DFT results

Crystal, Space group, Case, Method, Remark, Result, expt.
KTi2F7, Cmmm, -, DFT-PBEsol, -, density of states within about 0.2 eV of the Fermi energy 0.402 states/eV per atom; spin polarization ratio near the Fermi energy 99.99 %; modulus of rigidity (Hill average) 41.42 GPa; Young's modulus (Voigt–Reuss–Hill average) 107.9 GPa; highest spin moment of any atom 0.774 μ_B; ν (Hill average) 0.302, -
Sr4AgCu3, "Pmm2, no. 25", under uniaxial strain of +1% in the [100] direction, vdW-DF, -, density of states within about 0.2 eV of the Fermi energy 0.545 states/eV per atom, -
GeSiC2, R3m, at 3 GPa, r2SCAN+rVV10, -, density of states within about 0.2 eV of the Fermi energy 0.164 states/eV per atom, -
Fe2NiAl3, "P4/mmm, no. 123", -, DFT (r2SCAN), -, density of states within about 0.2 eV of the Fermi energy 0.716 states/eV per atom; spin polarization ratio near the Fermi energy -65.48 %; highest spin moment of any atom 0.584 μ_B, -
Ru3Ir2Si5, "C2/m, no. 12", -, DFT (r2SCAN), -, density of states within about 0.2 eV of the Fermi energy 0.152 states/eV per atom, -
Ag8Ge, I4/mmm, -, DFT-PBEsol, doubtful, density of states within about 0.2 eV of the Fermi energy 0.245 states/eV per atom, -
MgNb2Pt4Zn, R-3m, -, optB88-vdW, -, density of states within about 0.2 eV of the Fermi energy 0.711 states/eV per atom, -
Ca2PdCuP2, "P-6m2, no. 187", -, DFT-PBEsol, -, density of states within about 0.2 eV of the Fermi energy 0.236 states/eV per atom, -
CrRu6Sn, "P4/mmm, no. 123", -, MS1, -, density of states within about 0.2 eV of the Fermi energy 1.266 states/eV per atom, -
HfV2SSe5, "P3m1, no. 156", -, r2SCAN+D3(BJ), -, density of states within about 0.2 eV of the Fermi energy 0.435 states/eV per atom; spin polarization ratio near the Fermi energy 78.66 %; highest spin moment of any atom 1.414 μ_B, -
Mn3CoGa4, "P4/mmm, no. 123", -, AM05, -, density of states within about 0.2 eV of the Fermi energy 0.451 states/eV per atom; spin polarization ratio near the Fermi energy -24.18 %; highest spin moment of any atom 2.442 μ_B, -
CoNi2InSb, P-6m2, -, OFR2, -, density of states within about 0.2 eV of the Fermi energy 0.890 states/eV per atom, -
Ti3NiS6, R-3, +1.5% uniaxial strain along [1-100], AM05, -, density of states within about 0.2 eV of the Fermi energy 0.363 states/eV per atom, -
NbMoSnC, P-3m1, -, r2SCAN+SOC, -, density of states within about 0.2 eV of the Fermi energy 0.545 states/eV per atom, -
Co2HfSi2, "I4/mmm, no. 139", under uniaxial strain of +2% in the [110] direction, vdW-DF, -, density of states within about 0.2 eV of the Fermi energy 0.566 states/eV per atom, -
AgAu3In, "C2/c, no. 15", -, DFT-PBEsol, -, density of states within about 0.2 eV of the Fermi energy 0.293 states/eV per atom; modulus of rigidity (Hill average) 23.40 GPa; Young's modulus (Voigt–Reuss–Hill average) 66.41 GPa; ν (Hill average) 0.419; longitudinal sound speed in the polycrystalline material 3.309 km s⁻¹; transverse acoustic velocity vT in polycrystalline form 1.236 km s⁻¹, -
Au2Sn, "Fm-3m, no. 225", -, OFR2, -, density of states within about 0.2 eV of the Fermi energy 0.362 states/eV per atom; ⟨vF⟩ 11.93 10⁵ m/s, -
HfZr2S3Te3, "Cm, no. 8", "biaxial ε∥ = +1.2%, (001) plane", r2SCAN+D3(BJ), -, density of states within about 0.2 eV of the Fermi energy 0.143 states/eV per atom; total energy per atom referenced to zero strain 2.454 meV/atom; average in-plane stress (tensile positive) 1.290 GPa, -
Zr2NbMn2, "Immm, no. 71", -, DFT-PBEsol, -, density of states within about 0.2 eV of the Fermi energy 0.834 states/eV per atom; modulus of rigidity (Hill average) 56.39 GPa; Young's modulus (Voigt–Reuss–Hill average) 151.7 GPa; ν (Hill average) 0.345; longitudinal sound speed in the polycrystalline material 5.583 km s⁻¹; transverse acoustic velocity vT in polycrystalline form 2.717 km s⁻¹, -
L12 Fe3Ga, -, "+1.5% strain along the [111] axis, no transverse cell relaxation", optPBE-vdW, -, density of states within about 0.2 eV of the Fermi energy 0.511 states/eV per atom; ⟨vF⟩ 2.747 10⁵ m/s; spin polarization ratio near the Fermi energy -39.03 %; highest spin moment of any atom 2.369 μ_B; total energy per atom referenced to zero strain 2.404 meV/atom; axial stress under uniaxial loading (tensile positive) 4.517 GPa, unstrained Fe3Ga (Fm-3m): ordered moment 1.7 μB (for Fe)
BeNi2Si, "P4/mmm, no. 123", -, GW (G0W0 from PBEsol), -, density of states within about 0.2 eV of the Fermi energy 0.550 states/eV per atom; ⟨vF⟩ 5.006 10⁵ m/s, -
Sr2Cr2O5, Pmmm, -, optPBE-vdW, -, density of states within about 0.2 eV of the Fermi energy 0.620 states/eV per atom; spin polarization ratio near the Fermi energy 88.22 %; highest spin moment of any atom 2.189 μ_B, -
In2SnP, "P6_3/mmc, no. 194", -, DFT (r2SCAN), -, density of states within about 0.2 eV of the Fermi energy 0.386 states/eV per atom, -
Mn5Ir4, "I4/mmm, no. 139", at 6 GPa, DFT (r2SCAN), "not the ground state; doubtful: the run may have ended in a false, metastable or unconverged electronic or spin state", density of states within about 0.2 eV of the Fermi energy 0.944 states/eV per atom; spin polarization ratio near the Fermi energy -18.27 %; highest spin moment of any atom 2.889 μ_B, -
Ba4RhP, "C2/m, no. 12", "(001) plane strained biaxially by +1.6%, remaining dimensions unchanged", DFT-PBEsol, -, density of states within about 0.2 eV of the Fermi energy 0.744 states/eV per atom; total energy per atom referenced to zero strain 1.510 meV/atom; average in-plane stress (tensile positive) 0.382 GPa, -
NbMn2Te6, "C2/m, no. 12", -, rVV10, -, density of states within about 0.2 eV of the Fermi energy 0.474 states/eV per atom; spin polarization ratio near the Fermi energy -37.19 %; highest spin moment of any atom 2.582 μ_B, -
WRu2Ni, "P4/mmm, no. 123", -, LAK, -, density of states within about 0.2 eV of the Fermi energy 0.497 states/eV per atom; ⟨vF⟩ 5.129 10⁵ m/s, -
CSi7, P-4m2, -, DFT (r2SCAN), -, density of states within about 0.2 eV of the Fermi energy 0.025 states/eV per atom, -
ZrTaN2, "Pmma, no. 51", cell parameters taken from TaNbN2, LAK, -, density of states within about 0.2 eV of the Fermi energy 0.341 states/eV per atom, -
TiSnSSe3, "Cm, no. 8", "biaxial ε∥ = +2%, (100) plane", r2SCAN-L, -, density of states within about 0.2 eV of the Fermi energy 0.262 states/eV per atom, -
Hf4N5, "C2/m, no. 12", -, optB88-vdW, -, density of states within about 0.2 eV of the Fermi energy 0.176 states/eV per atom, -
ZrCoNi6, "P4/mmm, no. 123", -, DFT-PBEsol, -, density of states within about 0.2 eV of the Fermi energy 1.228 states/eV per atom; spin polarization ratio near the Fermi energy -70.12 %; modulus of rigidity (Hill average) 84.70 GPa; Young's modulus (Voigt–Reuss–Hill average) 223.3 GPa; C11 321.8 GPa; C12 117.6 GPa, -